{"formula": "GaN4ScY2(11-20) surface", "sg": "R3m, No. 160", "case": "6.6 Å film", "xc": "PBE", "ionization potential [eV]": 3.34}
{"formula": "HfO2", "sg": "Pca21", "case": "(100) surface, 5.2 Å film", "xc": "PBEsol", "mean distance to the nearest neighbour [Å]": 1.987, "distance between the film's outermost nuclei [Å]": 4.476, "shortest distance between two atoms [Å]": 1.982}
{"formula": "phi-AgIn2", "sg": "I4/mcm", "case": "(101) surface, 6.7 Å film", "xc": "PBE", "surface energy [J/m²]": 0.47}
{"formula": "TiW4", "sg": "Fmmm", "case": "(010) surface, 4.5 Å film", "xc": "PBE", "work function [eV]": 4.63}
{"formula": "S3Sb2", "sg": "C2/m, No. 12", "case": "2D form, 1 layer", "xc": "PBEsol+D3", "electron affinity [eV]": 4.71}
{"formula": "alpha-F2Pb(001) surface", "sg": "Pnma, No. 62", "case": "11.7 Å film", "xc": "RPBE", "remark": "doubtful: it includes the strain energy of another functional's geometry", "surface energy [J/m²]": 0.07}
{"formula": "orthorhombic GeNi(001) surface", "sg": "Pnma, No. 62", "case": "8.6 Å film", "xc": "MACE-MPA-0 (machine-learned potential)", "surface energy [J/m²]": 1.24}
{"formula": "Ge5Si", "sg": "Cm, No. 8", "case": "point defect In_{Si}, under +1.5% of biaxial strain in the (11-20) plane ({110} on the underlying cubic axes), 1 in 4", "xc": "PBEsol", "calculated gap between filled and empty levels [eV]": 0.000}
{"formula": "C5Hf2NbTa2", "sg": "R-3m, No. 166", "xc": "PET-OMAD-S (machine-learned potential)", "bulk modulus [GPa]": 269}
{"formula": "CN2Ti2Zr", "sg": "I4mm, No. 107", "xc": "PBEsol", "density of states within about 0.4 eV of the Fermi level [states/eV per atom]": 0.315}
{"formula": "AsNiRh(100) surface", "sg": "P4/nmm, No. 129", "case": "12.4 Å film", "xc": "optB86b-vdW", "remark": "doubtful: it includes the strain energy of another functional's geometry", "surface energy [J/m²]": 1.84}
{"formula": "MoO6W", "sg": "P4mm, No. 99", "case": "point defect N_{O} (next to 1 W), 4.17% N", "xc": "PBE", "net spin moment of the cell [μB]": 1, "largest spin moment on one atom [μB]": 0.411}
{"formula": "O6PbSnSrTi", "sg": "P4mm, No. 99", "xc": "MACE-MPA-0 (machine-learned potential)", "volume [Å³ per atom]": 13.3}
{"formula": "GeNi2Si(010) surface", "sg": "Pmc2_1, No. 26", "case": "16.9 Å film", "xc": "PBE", "work function [eV]": 4.07}
{"formula": "rock-salt NiO", "experiment": "volume = 9.08 Å³/atom (diffraction)", "xc": "rigid-ion Morse (force field)", "remark": "not the ground state", "volume [Å³ per atom]": 9.2}
{"formula": "BFeNi(010) surface", "sg": "Ima2, No. 46", "case": "5.0 Å film", "xc": "PBEsol", "surface energy [J/m²]": 3.24}
{"formula": "InO3Sc(0001) surface", "sg": "R-3, No. 148", "case": "9.7 Å film", "xc": "LDA", "remark": "doubtful: it includes the strain energy of another functional's geometry", "surface energy [J/m²]": 1.30}
{"formula": "IrPt2", "sg": "Immm, No. 71", "xc": "PBE", "lattice constant a [Å]": 2.801, "lattice constant b [Å]": 3.916, "lattice constant c [Å]": 8.334, "density [g/cm³]": 21.16, "mean distance to the nearest neighbour [Å]": 2.757, "shortest distance between two atoms [Å]": 2.750}
{"formula": "Mo2Ni3P(10-10) surface", "sg": "P6_3/mmc, No. 194", "case": "4.1 Å film", "xc": "LDA", "calculated band gap [eV]": 0.00}
{"formula": "Sc2SeTe", "sg": "P3m1, No. 156", "case": "point defect I_{Te} (site 2 of 3), 1 in 9", "xc": "r²SCAN", "remark": "doubtful: it includes the strain energy of another functional's geometry", "substitution energy [eV]": 1.02}
{"formula": "NbSiAs", "case": "(100) film, about 10 Å thick", "xc": "PBEsol", "density of states within about 0.2 eV of the Fermi level [states/eV per atom]": 0.415}
{"formula": "Ca2MgPdZn", "sg": "Imm2", "xc": "PBEsol", "density of states within about 0.2 eV of the Fermi level [states/eV per atom]": 0.587}
{"formula": "CoH6VZr2(010) surface", "sg": "Amm2, No. 38", "case": "7.2 Å film", "xc": "PBE", "density of states within about 0.2 eV of the Fermi level [states/eV per atom]": 0.484, "spin polarisation near the Fermi level [%]": -2.20, "largest spin moment on one atom [μB]": 1.113}
{"formula": "Hf3S4Se2", "case": "point defect V_{Se}⁰ in a sheet, 27-atom cell", "xc": "PBEsol", "remark": "doubtful: the k-mesh, or the interpolation on it, may be too coarse", "work function [eV]": 4.91}
{"formula": "GeSb2SnTe5(010) surface", "sg": "Cm, No. 8", "case": "6.2 Å film", "xc": "HSEsol", "calculated band gap [eV]": 0.93}
{"formula": "CSi2", "sg": "P3m1, No. 156", "case": "point defect V_{C}⁰ (site 1 of 2), 24-atom cell, C-rich", "xc": "PBEsol", "remark": "doubtful: the cells may differ in a second way, such as a distortion that only some of them made, so their differences needn't come from the stated change", "formation energy [eV]": 0.83}
{"formula": "PdSe2", "sg": "Pa-3", "case": "Cl substituting for Se, 12.5% Cl", "xc": "PBE", "lattice constant a [Å]": 6.261, "mean distance from the doped site to its 4 nearest neighbours [Å]": 2.723, "change in volume per atom [%]": -0.433}
{"formula": "dhcp Al", "sg": "P63/mmc", "case": "(0001) surface, 16.4 Å film", "experiment": "Al (fcc, Fm-3m): mean surface energy = 1.14 J/m²", "xc": "PBEsol", "surface energy [J/m²]": 1.00}
{"formula": "SnSi2Ge3", "sg": "I-4m2", "case": "neutral Sn-on-Ge antisite (next to 2 Si and 2 Sn), under +1% of biaxial strain in the (001) plane, 54-atom cell, from the pure elements", "xc": "PET-MAD-S 1.6 (machine-learned potential)", "formation energy [eV]": 0.41}
{"formula": "CrLiSSe", "sg": "R3m, No. 160", "case": "point defect V_{S}⁰, 28-atom cell", "xc": "RPBE", "calculated widest gap near the Fermi level [eV]": 0.458, "calculated gap between filled and empty levels [eV]": 0.000}
{"formula": "monoclinic Cu2S3Sn(010) surface", "case": "5.7 Å film", "xc": "r²SCAN", "remark": "doubtful: it includes the strain energy of another functional's geometry", "surface energy [J/m²]": 0.49}
{"formula": "Mo2S3Se", "case": "2D form", "xc": "rSCAN", "remark": "doubtful", "ionization potential [eV]": 5.78}